First-principles data

Ca2Lu2S5 [Amm2]
functional: r2SCAN+rVV10
net magnetization: 0.00 μ_B/atom

Mg₂VReO₆ [R3]
functional: r2SCAN
crystal density: 6.18 g/cc
cohesive energy Ec: 5.68 eV atom⁻¹

Rb₂TlSn₄ [I4mm]
functional: PBE
E_f: -0.18 eV atom⁻¹

strontium iodide [C2/m]
functional: r2SCAN+rVV10
calculated min. direct gap: 4.53 eV

Lu₂Fe₃Co [Pmna]
functional: r2SCAN
crystal density: 10.33 g/cc
decomposition energy ΔEd (compound minus competing phases): -31 meV atom⁻¹
cohesive energy Ec: 4.72 eV atom⁻¹
electronic density of states at the Fermi level N(EF): 0.30 per eV per atom

Na₂CaCuF₇ [Imma]
functional: r2SCAN
calculated band gap: 1.32 eV

cubic double perovskite strontium aluminum tantalate
functional: Slack's formula on r2SCAN's elastic constants
κ_lat at 300 K from Slack's equation: 27.2 W/(m·K)

La₅Sn₃C [P6₃/mcm]
functional: r2SCAN
largest atomic magnetic moment: 0.08 μB
volume magnetization μ0M: 0.04 T
magnitude of the spin polarisation of the Fermi-level density of states: 50 %
energy of the lowest non-ferromagnetic order relative to the ferromagnetic state: 7 meV per magnetic atom

MnGa₂I₈ [C2/m]
functional: r2SCAN+U+rVV10
crystal density: 4.68 g/cc
decomposition energy ΔEd (compound minus competing phases): 5 meV atom⁻¹

CsPbTaO4 [Cm]
functional: r2SCAN
net magnetization: 0.00 μ_B/atom

InAsF₆ [R-3]
functional: r2SCAN+rVV10
E_f: -2.29 eV atom⁻¹

anti-Ruddlesden–Popper Ba₄As₂O [I4/mmm]
functional: r2SCAN+rVV10
bulk elastic modulus: 44 GPa

cesium tantalate [R3m]
functional: r2SCAN
net magnetization: 0.00 μ_B/atom

MnFeO₃ [R3]
functional: r2SCAN+U
volume: 10.1 Å3/atom

Na₂NiTiO₄ [P2/m]
functional: r2SCAN+U
net magnetization: 0.00 μ_B/atom

ReB [Cmcm]
functional: r2SCAN
net magnetization: 0.00 μ_B/atom

tetragonal thallium fluoride [P4/nmm]
functional: HSE06
calculated min. direct gap: 4.20 eV
crystal density: 7.69 g/cc
decomposition energy ΔEd (compound minus competing phases): 10 meV atom⁻¹
expt.: TlF (Pbcm): density 8.23 g/cm³ (277 K)

Li₃ScZn₄ [I-42d]
functional: r2SCAN
net magnetization: 0.00 μ_B/atom

sodium metasilicate [C2/m]
functional: r2SCAN
shear elastic modulus: 94 GPa
E-modulus: 230 GPa

Bi₃CoOs₃O₁₃ [Cm]
functional: r2SCAN
crystal density: 9.36 g/cc
decomposition energy ΔEd (compound minus competing phases): 57 meV atom⁻¹
cohesive energy Ec: 4.83 eV atom⁻¹
electronic density of states at the Fermi level N(EF): 0.13 per eV per atom

Mn₂O(PO₄) [C2/c]
functional: r2SCAN+rVV10
net magnetization: 0.00 μ_B/atom

lead(II) oxide [I4/mmm]
functional: rev-vdW-DF2
volume: 27.4 Å3/atom
expt.: PbO (P4/nmm): volume 19.83 Å³/atom (295 K, diffraction)

lithium monophosphide [Pna2₁]
functional: r2SCAN
volume: 16.1 Å3/atom
expt.: LiP (P21/c): volume 15.58 Å³/atom (diffraction)

silver tetrabromomercurate [Cmmm]
functional: r2SCAN+rVV10
crystal density: 6.57 g/cc
decomposition energy ΔEd (compound minus competing phases): 9 meV atom⁻¹
cohesive energy Ec: 2.33 eV atom⁻¹